Formula	Symmetry	Case	Method	Result	measured
BaZrTe3	Pnma	-	PET-OMAD-S (machine-learned potential)	lowest optical-branch frequency at the BZ center (negative for an imaginary mode) 31.23 cm-1	-
YCuTe2	P3m1	(10-10) in-plane biaxial strain of +1.2%	PET-MAD-S 1.6+D3(BJ) (machine-learned potential)	lowest optical-branch frequency at the BZ center (negative for an imaginary mode) 71.60 cm-1	-
L12 LuAl3	-	(001)-plane biaxial strain: +2%, cell clamped out of plane	DFT-PBEsol	lowest optical-branch frequency at the BZ center (negative for an imaginary mode) 167.4 cm-1	-
NaLiTa2O6	Pmm2	-	MACE-MPA-0 (machine-learned potential)	lowest optical-branch frequency at the BZ center (negative for an imaginary mode) 66.21 cm-1	-
rocksalt LiI	-	(001)-plane biaxial strain: -3%, cell clamped out of plane	DFT-PBEsol	lowest optical-branch frequency at the BZ center (negative for an imaginary mode) 148.5 cm-1; mean electronic dielectric constant ε_∞ 4.534; long-wavelength index of refraction (isotropic average) 2.129; double refraction (n_e − n_o) 0.009	unstrained LiI (Fm-3m): electronic permittivity 3.8 (tabulated); unstrained LiI (NaCl type, Fm-3m): refractive index 1.955 (at 589 nm, 291 K)
PbTi2HfO6	P4/mmm	-	DFT-PBE	lowest optical-branch frequency at the BZ center (negative for an imaginary mode) -201.4 cm-1	-
In4Al4As3Sb5	Pmm2	-	PET-OMat-S (machine-learned potential)	lowest optical-branch frequency at the BZ center (negative for an imaginary mode) 30.03 cm-1	-
Mn2Rh3Au3	P-4m2	-	MACE-MPA-0 (machine-learned potential)	lowest optical-branch frequency at the BZ center (negative for an imaginary mode) 76.27 cm-1	-
PbAl2HfO6	P4/mmm	-	DFT-PBEsol	lowest optical-branch frequency at the BZ center (negative for an imaginary mode) -221.3 cm-1	-
Li6Se2ClI	P4/mmm	-	DFT-PBE	lowest optical-branch frequency at the BZ center (negative for an imaginary mode) -137.4 cm-1	-
AlBN2	Pmma	4.5 GPa	rev-vdW-DF2	lowest optical-branch frequency at the BZ center (negative for an imaginary mode) -166.4 cm-1	-
NaGaSeTe	P4mm	-	MACE-MPA-0 (machine-learned potential)	lowest optical-branch frequency at the BZ center (negative for an imaginary mode) -50.50 cm-1	-
MgCd	Fd-3m	in the LiCd lattice	PET-OMat-S (machine-learned potential)	lowest optical-branch frequency at the BZ center (negative for an imaginary mode) 116.1 cm-1	-
In3Ga5P8	P3m1	-	PET-MAD-S 1.6 (machine-learned potential)	lowest optical-branch frequency at the BZ center (negative for an imaginary mode) 31.52 cm-1	-
MoSeTe	-	2D sheet	Stillinger-Weber (force field)	lowest optical-branch frequency at the BZ center (negative for an imaginary mode) 136.4 cm-1	-
RbMg2AsSe	I-4m2	(001)-plane biaxial strain: -1.5%, cell clamped out of plane	DFT-PBEsol	lowest optical-branch frequency at the BZ center (negative for an imaginary mode) 27.32 cm-1	-
AgCuIn4	I422	+3% strain along [001], no Poisson relaxation	DFT-PBEsol	lowest optical-branch frequency at the BZ center (negative for an imaginary mode) 58.71 cm-1	-
Zr2S3Se	P3m1	-	PET-OMat-S+D3(BJ) (machine-learned potential)	lowest optical-branch frequency at the BZ center (negative for an imaginary mode) 33.70 cm-1	-
zincblende SiGe	F-43m	(110) in-plane biaxial strain of +3.6%	GFN1-xTB (tight binding)	lowest optical-branch frequency at the BZ center (negative for an imaginary mode) 281.0 cm-1	-
HfSnSiGeO8	I-4m2	-	SevenNet-0 (machine-learned potential)	lowest optical-branch frequency at the BZ center (negative for an imaginary mode) 122.3 cm-1	-
rhombohedral Sb	R-3m	-	CHGNet 0.3.0 (machine-learned potential)	lowest optical-branch frequency at the BZ center (negative for an imaginary mode) 53.21 cm-1	-
HgZn5STe5	P3m1	-	PET-MAD-S 1.6 (machine-learned potential)	lowest optical-branch frequency at the BZ center (negative for an imaginary mode) 21.84 cm-1	-
CuI-V	-	-	r2SCAN+rVV10	lowest optical-branch frequency at the BZ center (negative for an imaginary mode) -26.20 cm-1	-
NiSi	Pmmn	-1.5% uniaxial strain parallel to [100]	DFT (LDA)	lowest optical-branch frequency at the BZ center (negative for an imaginary mode) 178.9 cm-1	-